* Pb<sub>3</sub>Se<sub>2</sub>Te (space group P-3m1, no. 164), +1.5% (0001) biaxial strain: PW91 theoretical band gap E<sub>g</sub> 0.45 eV
* HAuO<sub>2</sub> (space group Pmn2<sub>1</sub>, no. 31): MACE-MPA-0 (machine-learned potential) (remark: doubtful: it relaxed to a cell whose proportions differ from the given one's by over 8%; without LO-TO splitting) highest optical phonon frequency at Γ 1924 cm^-1
* MgSnN<sub>2</sub> (space group P3m1, no. 156), at the lattice parameters of MgGeN<sub>2</sub>: HSE06+D3(BJ) theoretical band gap E<sub>g</sub> 1.51 eV; vs expt.: unstrained MgSnN2 (alloy, Fm-3m): band gap = 2.3 eV
* Li<sub>6</sub>Mg<sub>5</sub>Al (space group P3m1, no. 156): PET-MAD-S 1.6 (machine-learned potential) formation enthalpy -0.06 eV per atom
* Ni<sub>3</sub>Au<sub>2</sub>Cd<sub>3</sub> (space group Pmmm, no. 47): SevenNet-l3i5 (machine-learned potential) lowest zone-center optical phonon frequency (negative if imaginary) 55.11 cm^-1
* Li<sub>4</sub>ZrCO<sub>6</sub> (space group C2, no. 5), external pressure of 16 GPa: DFT-PBEsol V/N 8.9 Å³/atom
* CaGaN (space group P4/nmm, no. 129), -0.8% (001) biaxial strain: DFT-PBEsol density of states N(E) averaged over approximately E<sub>F</sub> ± 0.2 eV 0.146 states/eV per atom, elastic strain energy 1.234 meV atom⁻¹, mean in-plane stress σ<sub>∥</sub> (positive = tensile) -1.481 GPa
* ordered AgAl<sub>0.5</sub>Ga<sub>0.5</sub>Se<sub>2</sub> (space group I-4, no. 82): PBEsol+D3(BJ) lowest zone-center optical phonon frequency (negative if imaginary) 13.44 cm^-1
* ScGaMgO<sub>4</sub> (space group R3m, no. 160): DFT-r2SCAN electron effective mass m* 0.44 m0
* TaMo5N6 (space group C2/m): PET-MAD-S 1.6 (machine-learned potential) lowest zone-center optical phonon frequency (negative if imaginary) 102.3 cm^-1
* HfSSe, two-dimensional crystal: PET-OMat-S (machine-learned potential) lowest zone-center optical phonon frequency (negative if imaginary) 90.56 cm^-1
* GaAlN2 (space group P3m1), +0.8% biaxial strain in the (0001) plane: DFT-PBEsol V/N 11.0 Å³/atom